compound  symmetry  case  theory  remark  result  observed
Ta-Ag-Pt compound TaAg$_2$Pt$_2$  Cm  -  SevenNet-0 (machine-learned potential)  -  Voigt–Reuss–Hill shear modulus 45.15 GPa; Young's modulus (Voigt–Reuss–Hill average) 125.5 GPa; highest zone-center phonon frequency of the computed cell 184.0 1/cm; energy of mixing ΔE$_{mix}$ (reference states: TaAg$_4$ and TaPt$_4$, both in space group I4/m) -93.88 meV/atom; Voigt-Reuss-Hill Poisson ratio ν$_{VRH}$ 0.390; longitudinal acoustic velocity (polycrystalline average) 3.981 km s⁻¹  -
indium gallium aluminum nitride (In$_4$GaAlN$_6$)  R3  Pb on the In site (PbIn) (site 2 of 2), substituted fraction x = 1/8  DFT (r2SCAN)  -  substitutional energy 2.0 eV  -
fluorite-type H$_2$Np  -  Zr on the Np site (ZrNp), substituted fraction x = 1/8  DFT (LDA)  not the ground state  substitutional energy -2.3 eV  -
full-Heusler Co$_2$GeMn  -  -  hybrid DFT (HSE06)  -  density of states N(E) averaged over approximately E$_F$ ± 0.4 eV 0.480 states/eV per atom; spin polarization near the Fermi level -30.82 %; maximum site-projected spin moment 3.660 μB  ordered moment 3.25 μB (for Mn, XMCD)
La-Ag-In-Al compound La$_2$Ag$_3$InAl$_4$  P-4m2  -  r²SCAN+rVV10+SOC  -  density of states N(E) averaged over approximately E$_F$ ± 0.4 eV 0.426 states/eV per atom  -
Ti-Pd-In compound Ti$_3$Pd$_4$In$_2$  P-3m1  (10-10) slab, d$_{slab}$ = 15.4 Å  DFT (r2SCAN)  -  net magnetization 0.2 μB/atom  -
chalcopyrite As$_2$SiZn  -  -  hybrid DFT (HSE06)  doubtful: it includes the strain energy of another functional's geometry  E$_f$ -0.3 eV/atom  formation enthalpy -92.9 kJ/mol
Sc4FeGa3  P4/mmm  (110) surface, 9.1 Å film  DFT (PBEsol)  -  net magnetization 0.1 μB/atom  -
La-Sc-Ag-Ga compound LaScAgGa  F-43m  (110) slab, d$_{slab}$ = 5.1 Å  DFT (r2SCAN)  -  surface energy σ 0.9 J/m2  -
V2MnRu3  P4/mmm  -  DFT (PBEsol)  not the ground state  density of states N(E) averaged over approximately E$_F$ ± 0.2 eV 0.802 states/eV per atom; spin polarization near the Fermi level 22.23 %; Voigt–Reuss–Hill shear modulus 106.3 GPa; Young's modulus (Voigt–Reuss–Hill average) 278.3 GPa; elastic constant C$_{11}$ 377.7 GPa; elastic constant C$_{12}$ 206.8 GPa  -
FeB-type BMn  -  -  OFR2  -  density of states N(E) averaged over approximately E$_F$ ± 0.4 eV 0.462 states/eV per atom; spin polarization near the Fermi level 27.30 %; maximum site-projected spin moment 1.995 μB  -
Ti-Au compound Ti$_3$Au$_4$  I4/mmm  (100) slab, d$_{slab}$ = 5.0 Å  DFT (PBEsol)  doubtful: the cell isn't fully relaxed  density of states N(E) averaged over approximately E$_F$ ± 0.2 eV 1.135 states/eV per atom; spin polarization near the Fermi level -1.15 %; maximum site-projected spin moment 0.472 μB  -
Al$_5$GaIn$_2$S$_4$Se$_2$Te$_2$  Cm  -  r²SCAN+D4  doubtful: it includes the strain energy of another functional's geometry  energy of mixing ΔE$_{mix}$ (reference states: In$_2$Al$_5$GaTe$_4$S$_4$ and In$_2$Al$_5$GaSe$_4$S$_4$, both in space group Cm) 0.051 meV/atom  -
strontium beryllium phosphide (Sr$_2$BeP$_2$)  Cmc2$_1$  (100) slab, d$_{slab}$ = 7.9 Å  hybrid DFT (HSE06)  -  theoretical electronic band gap 1.5 eV  -
Ag2PbBr4  C2/m  (110) surface, 12.7 Å film  hybrid DFT (HSE06)  -  theoretical electronic band gap 3.6 eV  -
Ge$_2$O$_8$TaY  I-4m2  -  DFT (r2SCAN)  -  onset energy of strong light absorption (abs. coeff. 10/μm) 4.589 eV; R(589 nm) 12.37 %; n(589 nm) 2.085; k at 589 nm 0.000; n(193 nm) 2.267; k at 193 nm 0.867  -
vanadium platinum selenide (VPt$_3$Se$_8$)  P2/m  neutral Pt-on-Se antisite (Pt$_{Se}$) (site 1 of 4), 24-atom supercell, referenced to the pure elements  r²SCAN+rVV10  doubtful: it includes the strain energy of another functional's geometry  defect formation enthalpy ΔH$_f$ 1.5 eV  -
titanium aluminum carbide (Ti$_3$AlC)  R-3m  Re on the Al site (ReAl), substituted fraction x = 1/7  SevenNet-l3i5 (machine-learned potential)  -  substitutional energy 0.9 eV  -
CaZrF6  Cmme  neutral Ca-on-Zr antisite, 32-atom cell  r²SCAN+D3(BJ)  -  total spin moment m$_s$ of the cell 2 μB  -
sodium rhodium selenide (NaRhSe$_2$)  R-3m  Cr on the Rh site (CrRh), substituted fraction x = 1/7  DFT (PBEsol)  -  total spin moment m$_s$ of the cell 3 μB; maximum site-projected spin moment 2.717 μB  -
strontium tin lead sulfide (Sr$_4$SnPbS$_6$)  C2  -  B3PW91  -  theoretical electronic band gap 3.2 eV  -
Sr4Fe3IrSi4  P-4m2  neutral Si vacancy (next to 4 Fe), 24-atom cell, from the pure elements  SOGGA  doubtful: it includes the strain energy of another functional's geometry  defect formation enthalpy ΔH$_f$ 3.7 eV  -
TiTaSn4  I4/mcm  neutral Sn interstitial, 24-atom cell  DFT (PBEsol)  -  density of states N(E) averaged over approximately E$_F$ ± 0.4 eV 0.548 states/eV per atom  -
Mo$_2$Se$_4$Te$_2$W  -  Bi on the Se site (BiSe) (site 2 of 4) in a sheet, substituted fraction x = 1/12  revTPSS  doubtful  E$_{vac}$ − E$_{VBM}$ 5.3 eV  -
CaPb3O2Po2  Imma  -  hybrid DFT (HSE06)  -  theoretical electronic band gap 1.4 eV  -
zirconium vanadium silicide (Zr$_2$VSi$_2$)  P4/mbm  (100) slab, d$_{slab}$ = 6.6 Å  DFT (r2SCAN)  -  net magnetization 0.6 μB/atom  -
strontium cadmium oxide (Sr$_2$CdO$_3$)  Imm2  Hg on the Cd site (HgCd), substituted fraction x = 1/5  SOGGA  -  theoretical widest gap in the density of states around E$_F$ 1.301 eV; theoretical energy gap between occupied and unoccupied states 1.301 eV  -
VRu4Si3  P4/mmm  neutral Si vacancy (site 1 of 3), 32-atom cell  PBEsol+DMFT  -  largest paramagnetic-state d-shell local moment at long times 0.269 μB; largest instantaneous d-electron local moment 1.739 μB  -
RbKC2  Pnma  -  DFT (LDA)  -  m$_h$* (harmonic average over directions) 1.863 mₑ  -
Mg-Ir-Zn compound Mg$_6$IrZn  I4/mmm  Cd on the Zn site (CdZn), substituted fraction x = 1/9  optB86b-vdW  doubtful: it includes the strain energy of another functional's geometry  substitutional energy 0.1 eV  -
iron cobalt germanide (Fe$_{14}$CoGe)  Cmmm  neutral vacant Fe site (VFe) (site 3 of 6), 32 atoms/cell  PBEsol+DMFT  -  largest paramagnetic-state d-shell local moment at long times 1.979 μB; largest instantaneous d-electron local moment 2.446 μB  -
As$_3$BiGa$_4$  C2  S on the As site (SAs) (site 1 of 2), substituted fraction x = 1/18  hybrid DFT (HSE06)  doubtful  substitutional energy 0.5 eV  -